Q: What does HISS give for I replacing S (site 3 of 3) in CaPS₃ (P2₁/c) (1 of 24 replaced)?
A: The computed largest energy gap near the Fermi level is 1.634 eV, the computed HOMO-LUMO energy gap ΔE_HL is 1.611 eV, the total magnetic moment per cell is 1 μ_B and the maximum local spin moment is 0.243 μ_B.

Q: What does HISS give for Sn substituting for Te in Ga2S2Te (I41md) (1 in 6) (remark: doubtful)?
A: The computed largest energy gap near the Fermi level is 1.375 eV.

Q: What does PBEsol give for neutral Ca on the Ge site in CaGeO₃ (C2/c) (supercell of 40 atoms) (remark: doubtful)?
A: The computed largest energy gap near the Fermi level is 2.287 eV and the computed HOMO-LUMO energy gap ΔE_HL is 0.156 eV.

Q: What does LDA give for Ag replacing Ge (site 4 of 4) in ordered GeS₀.₂₅Se₀.₇₅ (P2₁) (1 of 16 replaced)?
A: The computed largest energy gap near the Fermi level is 0.701 eV and the computed HOMO-LUMO energy gap ΔE_HL is 0.000 eV.
Measurements on GeS0.25Se0.75 (alloy, Pnma) find a band gap of 1.27 eV (nanostructure, diffuse reflectance).

Q: What does GW (G₀W₀@r²SCAN) give for ordered Sr₀.₅Ca₀.₅S₀.₅Se₀.₅ (R3m)?
A: The computed largest energy gap near the Fermi level is 3.864 eV and the computed HOMO-LUMO energy gap ΔE_HL is 3.864 eV.

Task: estimate the PBEsol result for Nd replacing La in BaLa₂O₄ (Fd3̄m) (1 of 8 replaced).
Answer: computed largest energy gap near the Fermi level 2.226 eV and computed HOMO-LUMO energy gap ΔE_HL 0.639 eV

Q: What does LDA give for Pb replacing Tl in ordered TlTe₀.₅S₁.₅ (Pnma) (1 of 8 replaced)?
A: The computed largest energy gap near the Fermi level is 0.369 eV and the computed HOMO-LUMO energy gap ΔE_HL is 0.000 eV.
As measured, undoped TlTe0.5S1.5 (Pnma) has a smallest direct gap of 1.61 eV (UV/Vis/NIR absorption).

Q: What does r²SCAN0 give for Sb replacing As (site 3 of 7) in In₄GaAl₂As₇ (Cm) (1 of 21 replaced)?
A: The computed largest energy gap near the Fermi level is 2.023 eV and the computed HOMO-LUMO energy gap ΔE_HL is 2.023 eV.

Q: What does HSE06 give for Zr replacing Ga in α-AgGaO₂ (1 of 7 replaced)?
A: The computed largest energy gap near the Fermi level is 1.853 eV and the computed HOMO-LUMO energy gap ΔE_HL is 0.000 eV.
As measured, undoped AgGaO2 (α, delafossite, R-3m) has a band gap of 2.38 eV.

Q: What does r²SCAN-L give for Cd replacing Cu in CuSiO₃ (Pmma) (1 of 8 replaced) (remark: not the ground state; doubtful)?
A: The computed largest energy gap near the Fermi level is 1.244 eV.
As measured, undoped CuSiO3 (dehydrated dioptase, R-3) has a band gap of 3.52 eV (powder, 300 K, UV-VIS reflectance).

Task: estimate the optB86b-vdW result for Hf substituting for Al in monoclinic AlNbO4 (C2/m) (25% Hf) (remark: doubtful: the moment doesn't fit the electron count, so bands are partly filled on this k-mesh).
Answer: computed largest energy gap near the Fermi level 3.194 eV and computed HOMO-LUMO energy gap ΔE_HL 0.000 eV

Q: What does HSE06 give for a 2D sheet of In₂S₃?
A: The computed largest energy gap near the Fermi level is 2.821 eV and the computed HOMO-LUMO energy gap ΔE_HL is 2.821 eV.

Task: estimate the HSE06 result for In4PAs3 (P2221).
Answer: computed largest energy gap near the Fermi level 0.611 eV and computed HOMO-LUMO energy gap ΔE_HL 0.611 eV

Task: estimate the HSE06+D3(BJ) result for a neutral S vacancy defect in ordered GaSe₀.₅S₀.₅ (R3̄m) (supercell of 32 atoms).
Answer: computed largest energy gap near the Fermi level 0.881 eV and computed HOMO-LUMO energy gap ΔE_HL 0.881 eV

Task: estimate the mBEEF result for Cd substituting for Al in a sheet of MgAl2Se4 (1 in 8) (remark: doubtful: the moment doesn't fit the electron count, so bands are partly filled on this k-mesh).
Answer: computed largest energy gap near the Fermi level 1.854 eV and computed HOMO-LUMO energy gap ΔE_HL 0.000 eV

Task: estimate the HSE06 result for neutral Sr on the Gd site in double perovskite Sr₂GdRuO₆ (supercell of 40 atoms) (remark: not the ground state).
Answer: computed largest energy gap near the Fermi level 0.732 eV, computed HOMO-LUMO energy gap ΔE_HL 0.366 eV, total magnetic moment per cell 32 μ_B and maximum local spin moment 6.914 μ_B

Task: estimate the HISS+SOC result for O replacing S in AgSbS (Pnma) (1 of 8 replaced).
Answer: computed largest energy gap near the Fermi level 1.024 eV and computed HOMO-LUMO energy gap ΔE_HL 1.024 eV

Task: estimate the HSE06 result for neutral interstitial O in MgMoO₄ (Cmcm) (supercell of 36 atoms).
Answer: computed largest energy gap near the Fermi level 4.888 eV and computed HOMO-LUMO energy gap ΔE_HL 4.888 eV
Experiment gives undoped MgMoO4 (C2/m) a band gap of 4.97 eV (single crystal, optical absorption edge).

Q: What does r2SCAN give for a neutral Sc vacancy (site 1 of 5) in Y3Sc5N8 (Pm) (32-atom cell) (remark: doubtful: the moment doesn't fit the electron count, so bands are partly filled on this k-mesh)?
A: The computed largest energy gap near the Fermi level is 0.446 eV and the computed HOMO-LUMO energy gap ΔE_HL is 0.000 eV.

Task: estimate the r²SCAN0 result for a neutral Se vacancy defect in CdZn₂SeTe₂ (I4̄m2) (supercell of 30 atoms).
Answer: computed largest energy gap near the Fermi level 3.132 eV and computed HOMO-LUMO energy gap ΔE_HL 3.132 eV

Q: What does PBEsol give for a neutral Sr vacancy defect in SrSe₂ (C2/c) (supercell of 24 atoms)?
A: The computed largest energy gap near the Fermi level is 0.478 eV and the computed HOMO-LUMO energy gap ΔE_HL is 0.000 eV.

Task: estimate the DD-r²SCANH result for Rh replacing In in orthorhombic InS (doped with 6.25% rhodium).
Answer: computed largest energy gap near the Fermi level 1.030 eV and computed HOMO-LUMO energy gap ΔE_HL 1.030 eV
When undoped InS (Pnnm) is measured, the band gap is 1.9 eV (single crystal, 300 K, optical measurements).

Task: estimate the r²SCAN+rVV10 result for GeSe₂ (Fdd2).
Answer: computed largest energy gap near the Fermi level 1.859 eV and computed HOMO-LUMO energy gap ΔE_HL 1.859 eV
In the lab, GeSe2 (amorphous) shows an optical gap of 2.2 eV (optical absorption).

Q: What does HSE06+D3(BJ) give for Pt substituting for Se in β-GaSe (P63/mmc) (1 in 16)?
A: The computed largest energy gap near the Fermi level is 1.379 eV and the computed HOMO-LUMO energy gap ΔE_HL is 1.379 eV.
In the lab, undoped GaSe (P63/mmc) shows a band gap of 2.0 eV.

Q: What does HSE06 give for Cd replacing Lu in YLu₂TaO₇ (Cmcm) (1 of 8 replaced)?
A: The computed largest energy gap near the Fermi level is 3.484 eV, the computed HOMO-LUMO energy gap ΔE_HL is 1.681 eV, the total magnetic moment per cell is 1 μ_B and the maximum local spin moment is 0.747 μ_B.

Task: estimate the HSE06+D3(BJ) result for Cl replacing I in LaFBrI (R3m) (1 of 7 replaced).
Answer: computed largest energy gap near the Fermi level 4.127 eV and computed HOMO-LUMO energy gap ΔE_HL 4.127 eV

Task: estimate the rev-vdW-DF2+U+SOC result for Si replacing O (next to 4 Gd) in Gd₂Sn₂O₇ (Fd3̄m) (1 of 28 replaced).
Answer: computed largest energy gap near the Fermi level 1.070 eV and computed HOMO-LUMO energy gap ΔE_HL 0.092 eV
Experiment gives undoped Gd2Sn2O7 (Fd-3m) a band gap of 4.9 eV (experimental value quoted from Pei et al.).

Task: estimate the PBEsol result for Ti replacing Zr in SrLa₂ZrO₆ (R3) (1 of 4 replaced).
Answer: computed largest energy gap near the Fermi level 3.609 eV and computed HOMO-LUMO energy gap ΔE_HL 3.609 eV

Task: estimate the LDA result for Tl3TiOF5 (P1).
Answer: computed largest energy gap near the Fermi level 3.140 eV and computed HOMO-LUMO energy gap ΔE_HL 3.140 eV

Task: estimate the evGW0@r²SCAN result for CsLi₂H₃O₃ (P2₁/m).
Answer: computed largest energy gap near the Fermi level 7.460 eV and computed HOMO-LUMO energy gap ΔE_HL 7.460 eV

Q: What does HSE06 give for Ni replacing In in InVO₄-V (1 of 4 replaced)?
A: The computed largest energy gap near the Fermi level is 1.294 eV, the computed HOMO-LUMO energy gap ΔE_HL is 1.212 eV, the total magnetic moment per cell is 3 μ_B and the maximum local spin moment is 1.982 μ_B.

Q: What does HSE06 give for Li₄WO₅ (P1̄)?
A: The computed largest energy gap near the Fermi level is 5.080 eV and the computed HOMO-LUMO energy gap ΔE_HL is 5.080 eV.
When it is measured, the band gap is 4.12 eV (powder, UV-Vis diffuse reflectance).